Crystal	Space group	experiment	Method	Remark	Computed electronic band gap [eV]
TlNbO3	R3m	-	r2SCAN+rVV10	-	1.57
Rb2Ag2SeS	Amm2	-	r2SCAN+rVV10	-	2.20
CsLaS2	R-3m	-	DD-r2SCANH with spin-orbit coupling	-	4.03
AgInGeSe4	I-4	AgInGeSe4 (tetragonal): band gap = 1.58 eV	DFT-HSE06	-	1.88
Pb3O2(OH)Cl	Pmc21	-	G0W0 with spin-orbit coupling	-	3.42
defect chalcopyrite HgGa2S4	I-4	band gap = 2.84 eV	DD-r2SCANH with spin-orbit coupling	-	3.01
KCoTiO4	Pma2	-	DFT-HSE06	-	3.98
Na2Mg(PO4)F	Pbcn	-	DFT-r2SCAN	-	5.65
CuCd2GaTe4	I-42m	-	DFT-HSE06	-	1.32
CdSiN2	I-42d	-	DFT-HSE06	-	3.01
BaNb4O10	Pmm2	-	DFT-r2SCAN	-	0.00
HfCuSn	P6_3mc	-	DFT-r2SCAN	-	0.00
Na2Ge3P3	C2/m	-	DFT-HSE06	-	1.73
Ca5In2Sb6	Pbam	optical gap = 0.64 eV (Ca5Ga2As6 type, optical absorption)	DFT-HSE06	-	0.65
LiOCN	R3m	-	DFT-HSE06	-	6.35
Sr2O(CO3)	Amm2	-	DFT-HSE06	-	3.72
Li3As	P6_3/mmc	-	DFT-HSE06	-	1.17
CsTlTe	P63mc	-	DFT-PBE	-	1.52
TbH2	Fm-3m	-	DFT-r2SCAN	4f levels left out	0.00
AgBiSeS	Cc	-	DFT-HSE06	-	0.88
Na2NiSe2	Cmc2_1	-	DFT-HSE06	-	1.93
CsMgBr3	P6_3/mmc	-	DFT (LDA)	-	4.09
Pb4Al2O7	P-3m1	-	DFT-HSE06	-	3.26
LiI·H2O	Pmm2	-	DFT-HSE06	-	4.26
Zn2PF	P2_1	-	r2SCAN+rVV10	-	1.88
AuOBr	P2_1/c	-	DFT-HSE06	-	1.07
SrBe2	P6/mmm	-	DFT-PBE	-	0.00
LiAlH4	P2_1/c	-	DFT-HSE06	-	4.70
BeHI	P2_1/c	-	G0W0 with spin-orbit coupling	-	6.33
rhombohedral MoS2	-	-	DFT-HSE06	-	1.43
KBS3	Cc	-	DFT-HSE06	-	3.28
Na2(NH2)Br	Cmm2	-	HSE06+D3	-	4.10